{"compound": "rhombohedral CoPtF₆", "space_group": "No. 148", "measured": "density = 6.09 g/cm³ (LiSbF6 type, powder), a = 5, c = 13.81 Å (diffraction)", "method": "DFT (PBEsol)", "density ρ [g/cm³]": 6.241, "length of lattice vector a [Å]": 4.993, "lattice constant c [Å]": 13.61, "mean distance between the cobalt site and the 6 closest atoms [Å]": 1.971}